DFT results

| Compound | Space group | Case | Method | Remark | Result | expt. |
|---|---|---|---|---|---|---|
| VZrHfN₃ | #44 | - | DFT (PBE) | - | formation energy from the elements -1.42 eV per atom | - |
| GeSi₂ | #12 | (001)-plane biaxial strain: -3% | Tersoff (force field) | - | lowest optical phonon frequency at Γ (imaginary shown as negative) 152.8 1/cm | - |
| ordered NbAs₀.₅P₀.₅ | #44 | (001)-plane biaxial strain: +1% | DFT (PBE) | - | E_strain 3.295 meV per atom; mean in-plane normal stress in the tension-positive convention 3.263 GPa | - |
| L12-ordered PdFe₃ | - | - | PET-OMat-S (machine-learned potential) | - | atomic volume 12.9 Å³/atom | volume 13.91 Å³/atom (diffraction) |
| orthorhombic germanium(II) sulfide | - | - | LAK | doubtful: it includes the strain energy of another functional's geometry | energy difference ΔE vs. the rock salt (B1) structure -162.0 meV per atom | - |
| CdZnSi | P-6m2 | at 8 GPa | DFT (PBE) | - | mean density of states in a window of roughly ±0.2 eV centred on EF 0.344 states/eV per atom | - |
| VCr2AlO6 | R3 | +2% biaxial strain in the (0001) plane, other dimensions held | PW91 | not the ground state | computed energy gap 0.20 eV | - |
| In2Ga2AlN5 | C2221 | +0.5% uniaxial strain along [010] | AM05 | - | computed energy gap 0.75 eV | - |
| MoW₂GeSi₅ | #8 | (001)-plane biaxial strain: +1.5% | PET-OMAD-S (machine-learned potential) | - | atomic volume 13.9 Å³/atom | - |
| NiCo₆Fe₂Si₃ | #139 | ε = +2% along [100], all other strain components zero | DFT (PBEsol) | - | mean density of states in a window of roughly ±0.4 eV centred on EF 0.894 states/eV per atom; spin polarization near the Fermi level -45.28 %; largest local magnetic moment (spin contribution) 2.725 Bohr magnetons; longitudinal stress in uniaxial tension (+) or compression (−) 7.381 GPa | - |
| strontium digallide | #191 | -3% strain applied along the [1-100] axis | r2SCAN meta-GGA | doubtful | E_strain 10.03 meV per atom | - |
| Al₂CuCo | #160 | - | AM05 | - | mean density of states in a window of roughly ±0.2 eV centred on EF 0.796 states/eV per atom; spin polarization near the Fermi level -48.10 %; largest local magnetic moment (spin contribution) 0.965 Bohr magnetons | - |
| MoTa₂CN₂ | #187 | - | PET-OMat-S (machine-learned potential) | - | GH 186.6 GPa; E_VRH 470.6 GPa; elastic stiffness coefficient c11 573.6 GPa; elastic stiffness coefficient c12 189.1 GPa; elastic stiffness coefficient c13 193.9 GPa; elastic stiffness coefficient c33 660.5 GPa | - |
| half-Heusler NiTiGe | #216 | - | DFT-LDA | - | hole effective mass (harmonic mean over directions) 0.906 m_e; GH 91.63 GPa; E_VRH 232.4 GPa; elastic stiffness coefficient c11 278.8 GPa; elastic stiffness coefficient c12 111.6 GPa | - |
| spinel CoFe2O4 | Fd-3m | - | PBE+U | - | atomic volume 11.0 Å³/atom | - |
| PbSi₃O₈ | #65 | - | MACE-MPA-0 (machine-learned potential) | - | formation energy from the elements -2.16 eV per atom | - |
| wurtzite InN | P63mc | +3% uniaxial strain along [0001], other dimensions held | PET-OMat-S (machine-learned potential) | - | lowest optical phonon frequency at Γ (imaginary shown as negative) 83.74 1/cm | - |
| SnGe | F-43m | - | PW91 | doubtful | mean density of states in a window of roughly ±0.2 eV centred on EF 0.054 states/eV per atom | - |
| ordered CuIn₀.₅Al₀.₅O₂ | #44 | (100)-plane biaxial strain: +1% | DFT (PBE) | doubtful | hole effective mass (harmonic mean over directions) 3.611 m_e | - |
| AlInO₃ | #167 | - | HSE06 hybrid DFT | - | computed energy gap 3.74 eV | - |
| PtOS | #129 | - | WC | without LO-TO splitting | highest optical phonon frequency at Γ 424 1/cm | - |
| ordered ZnS₀.₂₅Se₀.₃₇₅Te₀.₃₇₅ | #6 | - | DFT (PBE) | - | minimum distance from S to its nearest neighbors 2.366 angstrom; first-shell S bond distance (max.) 2.444 angstrom | - |
| Zn₂Co₃O₈ | #186 | +1% biaxial strain parallel to (0001), zero out-of-plane strain | DFT (PBEsol) | - | largest local magnetic moment (spin contribution) 0.612 Bohr magnetons; E_strain 2.136 meV per atom; mean in-plane normal stress in the tension-positive convention 4.555 GPa | - |
| WIrO₅ | #38 | ε = +2% along [010], all other strain components zero | PET-MAD-S 1.6 (machine-learned potential) | - | E_strain 5.986 meV per atom; longitudinal stress in uniaxial tension (+) or compression (−) 7.158 GPa | - |